Task: estimate the r2SCAN+D4 result for AlAsO4 in P21.
Answer: V/N 15.8 Å3/atom
As measured, AlAsO4 (P3121) has a volume of 13.63 Å³/atom (293 K, diffraction).

Q: What does DFT (PBEsol) give for Li2Al2SeTe3 in C2, No. 5?
A: The V/N is 27.8 Å3/atom.

Task: estimate the DFT (r2SCAN) result for Pb2CdSnSe4 in R3m, No. 160.
Answer: V/N 27.2 Å3/atom

Q: What does EAM (force field) give for TiNiCu2 in P4/nmm, No. 129 (remark: doubtful: it relaxed to a cell whose proportions differ from the given one's by over 8%)?
A: The V/N is 13.3 Å3/atom.

Task: estimate the PET-MAD-S 1.6 (machine-learned potential) result for ordered Zn0.25Hg0.75Te in Pmn2_1, No. 31.
Answer: V/N 33.6 Å3/atom

Task: estimate the HSE06+D3(BJ) result for ordered BiI2.5Br0.5 in P1, No. 1.
Answer: V/N 39.2 Å3/atom

Q: What does HSE06+D3 give for Li2HfBr6 in P-31m, No. 162?
A: The V/N is 27.6 Å3/atom.

Task: estimate the DFT (PBEsol) result for NaLaSe2 in R-3m.
Answer: V/N 27.7 Å3/atom

Task: estimate the PET-OMat-S+D3(BJ) (machine-learned potential) result for ordered Rb2S0.5Se0.5 in P4/mmm, No. 123.
Answer: V/N 40.3 Å3/atom

Task: estimate the DFT (r2SCAN) result for Cu2CdSiS2Te2 in Fmm2, No. 42.
Answer: V/N 23.3 Å3/atom

Task: estimate the PET-OMat-S (machine-learned potential) result for FeCo4Ga5 in P4/mmm, No. 123.
Answer: V/N 12.0 Å3/atom

Task: estimate the HSE12+SOC result for Y3Au2Ga in P4/mmm, No. 123.
Answer: V/N 23.0 Å3/atom